Calculated properties

## GeSb2Te4, 2D slab
HSE06@PBE results
remark: doubtful
EA: 3.96 eV

## alpha-quartz SiO2 (space group P3121), -2.4% biaxial strain in the (0001) plane
PBEsol results
lattice strain perpendicular to the (0001) planes: 0.467 %

## LaCo9Ge4 (space group I4/mcm, no. 140)
PBE results
formation energy: -0.27 eV/atom

## Ga2NAs (space group R3m, no. 160)
PBE results
D(E) averaged from about 0.2 eV below to about 0.2 eV above EF: 0.126 states/eV per atom

## FeGeSi (space group Cmmm), -3% biaxial strain in the (001) plane
optB86b-vdW results
net spin moment: 0.32 μB/atom

## Sn2Ge2SeTe3 (space group Pm, no. 6), under biaxial strain of +0.5% in the (001) plane
GW (G0W0 from PBE) results
calculated lowest direct band-gap energy E_dir: 0.778 eV

## Mg2Zn3O5 (space group Cm), +2.4% biaxial strain in the (001) plane, other dimensions held
PBE results
calculated lowest direct band-gap energy E_dir: 1.639 eV
lab value: Zn0.6Mg0.4O (alloy, wurtzite, P63mc): optical gap = 4.35 eV (film, 298 K, direct-gap plot, excitonic edge, barrier layer, optical transmittance)

## MgZnO2 (space group P-4m2, no. 115), [100]–[001] shear strain: +3%
PBE+D3 results
calculated lowest direct band-gap energy E_dir: 1.895 eV
lab value: MgZnO2 (alloy, P63mc): band gap = 4.5 eV (film)

## WMo (space group Cmmm), +0.5% uniaxial strain along [001]
PBE results
lowest zone-centre optic mode frequency (negative when imaginary): 135.4 cm-1

## BaSr2Ti2SnO9 (space group P3m1, no. 156), under biaxial strain of +2% in the (11-20) plane
PBE results
unit-cell parameter a: 5.756 Å
c-axis length: 7.121 Å
crystal density: 5.540 g/cc
mean nearest-neighbour distance: 2.116 Å
distance from barium to the closest atom in its first coordination shell: 2.813 Å
maximum first-shell bond length around barium: 3.030 Å

## galena (PbS)
PET-OMat-S (machine-learned potential) results
mean atomic volume: 27.0 Å³/atom
lab value: volume = 25.91 Å³/atom (150 K, diffraction)

## t-Se, ε = -2.25% along [11-20], all other strain components zero
LDA results
remark: doubtful: it relaxed to a cell whose proportions differ from the given one's by over 8%
calculated lowest direct band-gap energy E_dir: 0.119 eV
lab value: unstrained Se (P3221): smallest direct gap = 1.95 eV (at an unstated temperature)